triclinic PdCd₈Ag₁₆Si₇O₃₂ (P1, #1) / r²SCAN (remark: the magnetic order is undecided) / net magnetization 0.03 μB/atom
Li5Ni2CoMn2O10 (P1), (2-21) surface / HSE06, as a correction to r2SCAN+U+rVV10 / ionization energy I from DFT-HSE06 5.94 eV / HSE06 electron affinity of the most stable surface 3.06 eV
NaCuZr2F11 (P-1) / r2SCAN+U / shear modulus G 27 GPa / E-modulus 65 GPa
orthorhombic MnHfAs(112) surface (Pnma, #62) / r2SCAN+rVV10 / E_surf 1.79 J m⁻²
tetragonal Ir₂Ti₂Y(102) surface (I4/mmm, #139) / r²SCAN / vacuum work function 3.34 eV
monoclinic C₆O₂F₄ (P2₁/c, #14), arsenic-on-fluorine substitution / the study of a defect (r2SCAN+rVV10, against HSE06's band edges) / formation energy of the defect with the Fermi level at mid-gap, under growth conditions that favour it 2.79 eV
RbCuF5 (P4/mmm) / r²SCAN / density ρ 3.53 g/cm3 / energy relative to competing phases 21 meV per atom / cohesive energy (E_coh) 3.17 eV/atom
orthorhombic TeSeO₄ (Ima2, #46) / HSE / calculated Eg 4.30 eV
Ca3Cu2Al7 (R-3m) / r²SCAN / net magnetization 0.00 μB/atom
AgHgBr3 (Cmc21) / r2SCAN+D4 / density ρ 6.11 g/cm3 / energy relative to competing phases 28 meV per atom
GaPSe2S2 (P21/c) / r2SCAN+rVV10 / shear modulus G 9 GPa / E-modulus 22 GPa
monoclinic FeAsO₄ / r2SCAN+rVV10 / site magnetic moment (max.) 3.79 Bohr magnetons / μ0M 0.00 T / energetic preference for ferromagnetism over the lowest-lying alternative ordering -49 meV per magnetic atom; vs experiment: ordered moment = 4.01 μB (for Fe, 4.2 K, time-of-flight neutron powder diffraction)
trigonal Bi₂SrO₆ (P3̄1m, #162) / QSGW with the vertex / quasiparticle band gap from QSGW including vertex corrections 3.70 eV / smallest direct gap in vertex-corrected quasiparticle self-consistent GW 3.86 eV; vs experiment: optical gap = 1.93 eV (diffuse reflectance)
Nb3Se4 (P63/m), face: (1 0 1) / r²SCAN / weighted surface energy γ̄ (Wulff shape) 0.67 J m⁻² / percentage area of the main crystallographic form in the equilibrium habit 57 % / flatness of the equilibrium crystal habit 1 / elongation of the equilibrium morphology 1.26 / sphericity Ψ of the equilibrium particle shape 0.93 / E_f of a 5 nm nanoparticle -0.908 eV/atom
triclinic Cr₇NiNd₈O₂₄ (P1̄, #2) / r2SCAN+U / formation energy from the elements -3.07 eV/atom
orthorhombic Rh₃La₂Si₅ (Ibam, #72) / r²SCAN / net magnetization 0.00 μB/atom
tetragonal ordered InSb₀.₅As₀.₅(102) surface (I4̄2d, #122) / r2SCAN+rVV10 / E_surf 0.61 J m⁻²
tetragonal GaCdRh₂ (P4/mmm, #123) / r²SCAN / shear modulus G 77 GPa / E-modulus 202 GPa
Cu2CdGeSeS3 (Cm), temperature: 300, carriers: electrons, doping: 19 / r²SCAN / n-type power factor anisotropy at 300 K (AMSET, best-axis peak over worst-axis value at the same doping) 1.2 / ZT at optimal n-type doping (T = 300 K, assumed κL) 0.19 / deformation potential Ξ of the conduction band 5.9 eV / high-frequency dielectric constant ε∞ used in the AMSET calculation 8.9 / total (electronic + ionic) dielectric constant passed to AMSET 11.6 / polar phonon effective energy ħω_eff 27 meV
orthorhombic CuTb₂KS₄ (Cmcm, #63) / HSE (remark: 4f levels left out) / calculated min. direct gap 2.01 eV / calculated band-gap energy (incl. SOC) 1.83 eV
tetragonal Cu₈BaP₄ (I4/m, #87), carbon interstitial / r²SCAN / binding energy for single-C insertion -3.14 eV / V(host + one C atom) − V(host) 5.0 Å³ / net spin moment change of the simulation cell after inserting one carbon atom 0.00 Bohr magnetons
hexagonal ZnLiGe (P6̄m2, #187) / r2SCAN+rVV10 / formation energy from the elements -0.27 eV/atom
α-Al₄SiC₄, neutral vacancy on the silicon sublattice, Si-rich / r²SCAN / ΔEf 6.75 eV
Cs3P2I9 (P-3m1) / G0W0 with spin-orbit coupling / calculated Eg 1.76 eV
monoclinic Ti₃GeO₈ (P2/m, #10) / HSEsol / calculated min. direct gap 3.25 eV / calculated band-gap energy (incl. SOC) 3.25 eV / density ρ 4.84 g/cm3 / energy relative to competing phases 21 meV per atom
hexagonal Hf₅Si₃N (P6₃/mcm, #193) / r²SCAN / elongation of the equilibrium morphology 1 / flatness of the equilibrium crystal habit 1.12 / percentage area of the main crystallographic form in the equilibrium habit 47 % / weighted surface energy γ̄ (Wulff shape) 2.13 J m⁻² / E_f of a 5 nm nanoparticle -0.831 eV/atom / sphericity Ψ of the equilibrium particle shape 0.96
La4InTe3 (I4/mmm) / r2SCAN+rVV10 / elongation of the equilibrium morphology 1.03 / flatness of the equilibrium crystal habit 1 / weighted surface energy γ̄ (Wulff shape) 0.67 J m⁻² / E_f of a 5 nm nanoparticle -1.347 eV/atom
tetragonal TiHf₂Si₂(210) surface (P4/mbm, #127) / GGA-PBEsol / vacuum work function 3.98 eV
monoclinic Ni₃Fe₂(112̄) surface (C2/m, #12) / r²SCAN / E_surf 2.15 J m⁻²
LiSi2N3 (Cmc21), (110) surface / r2SCAN+rVV10 / E_vac − E_CBM (semilocal DFT) 0.05 eV / semilocal ionisation potential IP = E_vac − EV 5.76 eV
tetragonal AlSr₃O₄F (I4/mcm, #140) / DD-r2SCANH with spin-orbit coupling / calculated Eg 7.68 eV
orthorhombic Ag₂GeSeS₂ (Cmc2₁, #36), neutral vacancy on the silver sublattice / r2SCAN+rVV10 / total magnetic moment change ΔM upon vacancy formation 0.00 Bohr magnetons